DFT results

compound; space group; case; measured; method; remark; result
monoclinic Pt2CoNiSi4; No. 6; -; -; MACE-MPA-0 (machine-learned potential); -; atomic volume 13.6 Å³/atom
2H-tungsten telluride; -; -; -; r²SCAN+rVV10; -; lowest optical phonon frequency at Γ (imaginary shown as negative) 20.65 cm⁻¹
NaCl-type cuprous chloride; -; -; CuCl (P63mc): volume 21.25 Å³/atom (diffraction); SevenNet-0 (machine-learned potential); -; atomic volume 16.6 Å³/atom
rhombohedral Na2Li2OSe; No. 160; -; -; DFT (PBEsol); without LO-TO splitting; top zone-centre optical mode 442 cm⁻¹
orthorhombic NiGe; Pnma; +1.6% uniaxial strain along [100]; -; DFT-LDA; -; theoretical band gap 0.00 eV
tetragonal Fe2Co3Ag3; No. 99; -; -; DFT (PBEsol); -; "density of states within about 0.2 eV of the Fermi energy 0.776 states/eV per atom; largest local spin magnetic moment μ_spin 2.829 Bohr magnetons"
rhombohedral AgNaBr2; No. 166; -; -; PBE+D3; -; atomic volume 25.4 Å³/atom
trigonal WMo3S4Se4; No. 156; -1.5% strain applied along the [11-20] axis; -; GFN1-xTB (tight binding); doubtful: it relaxed to a cell whose proportions differ from the given one's by over 8%; atomic volume 18.3 Å³/atom
ordered GeS0.5Se1.5; -; 2D form; -; DFT (PBE); -; "average nearest-neighbour interatomic distance 2.504 Å; thickness d from the bottommost to the topmost atom 3.142 Å; lattice parameter a 3.556 Å; lattice parameter b 12.45 Å; ⟨d⟩ from the Ge site to its 6 NNs 2.546 Å"
Ga7P6As; Imm2; -1% uniaxial strain along [100]; -; DFT-LDA; -; harmonic mean of the directional hole effective masses 0.187 m0
rhombohedral Ba2BiTaO6; -; ε_biax = -1.6% in the (0001) plane; Ba2BiTaO6 (R-3): band gap 3.2 eV (film, 40 nm, optical absorption); B3LYP+D3(BJ)-ATM; -; theoretical lowest direct band-gap energy E_dir 4.083 eV
beta-trisilicon tetranitride; -; -0.5% strain applied along the [0001] axis; -; DFT-LDA; -; harmonic mean of the directional hole effective masses 0.977 m0
tetragonal Ba3ZrHf2O9; No. 123; -; -; HSE06@PBE; -; theoretical band gap 5.22 eV
tetragonal WCu; No. 123; ε_biax = -2% in the (001) plane; -; DFT (PBEsol); -; atomic volume 13.4 Å³/atom
tetragonal Ag2InVO5; No. 99; -; -; CHGNet 0.3.0 (machine-learned potential); without LO-TO splitting; top zone-centre optical mode 645 cm⁻¹
monoclinic ZrGe2SiTe8; No. 12; -; -; DFT (PBEsol); -; density of states within about 0.4 eV of the Fermi energy 0.556 states/eV per atom